Compound & Symmetry & Case & expt. & Method & Remark & Result \\
\hline
Ti12Hf3In & Imm2 & - & - & PBEsol & - & ΔH$_f$ 0.0 eV atom⁻¹ \\
cubic AuCNi$_3$ & Pm$\bar{3}$m & nitrogen atom occupying a carbon lattice site (N$_{C}$), 1-in-7 replacement & - & HSE12 & - & total spin moment per cell 17.94 μ_B; largest atomic spin magnetic moment 0.891 μ_B \\
D019 Co$_3$Ti & P6$_3$/mmc & - & - & PBEsol & doubtful & DOS near E$_F$ (about ±0.2 eV) 1.378 states/eV per atom; spin polarization around the Fermi energy -55.50 % \\
FeNi$_2$ & - & slab model of the (001) surface, approximately 9 Å thick, with Co on the outermost Fe sites & - & r2SCAN & - & DOS near E$_F$ (about ±0.2 eV) 0.739 states/eV per atom; spin polarization around the Fermi energy -63.60 %; largest atomic spin magnetic moment 3.110 μ_B \\
rhombohedral CoPd$_5$ & R32 & - & - & HSE06 & - & DOS near E$_F$ (about ±0.4 eV) 0.627 states/eV per atom; spin polarization around the Fermi energy -49.63 %; largest atomic spin magnetic moment 2.597 μ_B \\
orthorhombic InS & Pnnm & Pb substituting for S, 1 in 16 & - & SCAN+rVV10 & doubtful: it includes the strain energy of another functional's geometry & substitution energy 3.3 eV \\
trigonal PbTe$_2$Zn & P3m1 & - & - & PET-OMAD-S+D3(BJ) (machine-learned potential) & - & lowest ω$_{opt}$(Γ) (< 0 if imaginary) 17.05 1/cm \\
orthorhombic Br$_3$CsPb & Cmcm & - & Br3CsPb (Pnma): volume 39.66 Å³/atom (293 K, diffraction) & PET-MAD-S 1.6 (machine-learned potential) & - & volume per atom 39 Å³ per atom \\
monoclinic AsBaF & C2/m & - & - & rev-vdW-DF2 & doubtful: it includes the strain energy of another functional's geometry & ΔH$_f$ -2.3 eV atom⁻¹ \\
tetragonal CoFeMn$_2$ & I$\bar{4}$m2 & - & - & PBEsol & doubtful & DOS near E$_F$ (about ±0.2 eV) 1.022 states/eV per atom; avg. Fermi velocity v$_F$ 2.523 10⁵ m/s; spin polarization around the Fermi energy 2.79 %; G$_{VRH}$ 156.7 GPa; isotropic Young's modulus in the Voigt–Reuss–Hill (VRH) scheme 379.6 GPa; elastic constant C$_{11}$ 356.9 GPa \\
orthorhombic F$_2$HNa (001) surface & Pnnm & 10.3 Å thick film & - & SCAN & doubtful: it includes the strain energy of another functional's geometry & γ$_{surf}$ 0.4 J/m^2 \\
Y2PdAs2 & P63mc & (10-10) surface, 14.7 Å film & - & HSE06 & - & workfunction 3.7 eV \\
tetragonal Sc$_5$SiTe$_4$ (100) surface & I4/m & 13.6 Å thick film & - & HSE06 & - & calculated band-gap energy 0.0 eV \\
tetragonal CoFe$_3$Pt$_4$ (110) surface & P4/mmm & 9.5 Å thick film & - & HSE06 & doubtful: the cells may be in different spin or electronic states, so their differences needn't come from the stated change & DOS near E$_F$ (about ±0.2 eV) 0.320 states/eV per atom; spin polarization around the Fermi energy -39.93 %; largest atomic spin magnetic moment 3.654 μ_B \\
monoclinic AlCo$_2$NiPt$_2$ (010) surface & C2/m & 5.5 Å thick film & - & PBEsol & - & workfunction 5.1 eV \\
orthorhombic BaO$_6$PbZr$_2$ & Imm2 & - & - & DSH & - & calculated band-gap energy 5.5 eV \\